First-principles data

Within DFT (LDA), Mo2N (space group #162) is found to have a density of states within about 0.2 eV of the Fermi level of 0.630 states/eV per atom.

Measurements on MgF2 (P42/mnm) find a band gap of 12.0 eV. Within PBE+D3, fluorite MgF2 is found to have a computed band gap of 6.29 eV.

Within DFT-PBE, HfTi3N4 (space group C2/m) (-1% biaxial strain in the (100) plane) is found to have a volume of 10.1 Å³ per atom.

Experiment gives unstrained NbO2 (I41/a) a volume of 11.68 Å³/atom (diffraction). NbO2 (space group #141) (under biaxial strain of -1% in the (110) plane) was studied in DFT-PBEsol, where its volume equals 11.5 Å³ per atom.

Within DFT-PBEsol, TaWCr2P4 (space group #38) is found to have a volume of 13.4 Å³ per atom.

SnZnSe2 (space group #160) was studied in GLLB-SC, where its hole mass (harmonic mean over directions) equals 0.479 m_e.

As measured, unstrained TiAl (P4/mmm) has a density of 3.8 g/cm³. TiAl (space group #129) (+1% uniaxial strain parallel to [110]) was studied in DFT-PBEsol, where its lattice constant a equals 2.943 Å, its lattice constant c equals 7.450 Å, its density equals 3.853 g/cm³, its mean distance to the nearest neighbour equals 2.745 Å, its shortest distance from Ti to its first shell of neighbours equals 2.745 Å and its longest distance from Ti to its first shell of neighbours equals 2.943 Å.

BaMn2As2 (space group #139) (external pressure of 20 GPa) was studied in TPSS, where its net magnetic moment equals 0.67 μB per atom.

Measurements on ScNbO4 (monoclinic wolframite-type, P2/c) find a band gap of 4.8 eV (powder, UV-vis diffuse reflectance). ScNbO4 (space group #65) was studied in mBJ, where its computed smallest direct gap equals 3.112 eV.

LuGaAl2O6 (space group #146) was studied in SevenNet-l3i5 (machine-learned potential), where its bulk modulus equals 184 GPa.

ordered Ga0.5Al0.5As (space group #156) (under biaxial strain of -2% in the (0001) plane) was studied in GFN1-xTB (tight binding), where its volume equals 22.1 Å³ per atom.

ordered Ba0.5Sr0.5VO3 (space group #187) was studied in PET-OMat-S (machine-learned potential), where its volume equals 13.9 Å³ per atom.

MoFe (space group Cmme) (+2% uniaxial strain along [100], other dimensions held) was studied in EAM (force field), where its energy relative to the unstrained cell equals 5.451 meV/atom and its uniaxial stress, positive in tension equals 6.188 GPa.

Within PET-OMat-S (machine-learned potential), CdZnS2 (space group R3m) is found to have a volume of 23.1 Å³ per atom.

ordered Y2Ga0.5Al0.5Sb3 (space group #6) was studied in PET-OMat-S (machine-learned potential), where its shear modulus (Hill average) equals 10.85 GPa, its Young's modulus (Hill average) equals 28.48 GPa, its Poisson's ratio (Hill average) equals 0.312, its longitudinal speed of sound in a polycrystal equals 2.697 km/s, its transverse speed of sound in a polycrystal equals 1.409 km/s and its elastic Debye temperature equals 151.1 K.

Within DFT-PBEsol, a two-dimensional structure of InSe is found to have a hole mass (harmonic mean over directions) of 3.943 m_e.